| crystal | space group | system | experiment | functional | result |
|---|---|---|---|---|---|
| HgRbSe | No. 63 | - | - | MACE-MPA-0 (machine-learned potential) | volume per atom 37.0 Å3/atom |
| cubic SrTiO3 | Pm-3m | +3% uniaxial strain along [001] | - | PET-OMat-S (machine-learned potential) | lowest optical-branch frequency at the BZ center (negative for an imaginary mode) -244.0 cm-1 |
| SrCaTiMnO6 | Pmmm | - | - | DFT-r2SCAN | magnetic moment per atom 0.30 μB/atom |
| TaVCSn | No. 25 | at 10 GPa | - | DFT-PBEsol | N(E) within ~0.2 eV of EF 0.545 states/eV per atom |
| ReTaS2Se2 | No. 187 | - | - | DFT (LDA) | N(E) within ~0.2 eV of EF 0.706 states/eV per atom |
| CuNiMo | No. 156 | - | - | PET-OMat-S (machine-learned potential) | volume per atom 13.0 Å3/atom |
| Cu4O3 | I41/amd | +2.4% biaxial strain in the (001) plane | unstrained Cu4O3 (I41/amd): volume = 12.09 Å³/atom (diffraction) | MACE-MPA-0 (machine-learned potential) | volume per atom 12.6 Å3/atom |
| HfZr3Ti2N6 | P-3m1 | - | - | SevenNet-l3i5 (machine-learned potential) | volume per atom 11.3 Å3/atom |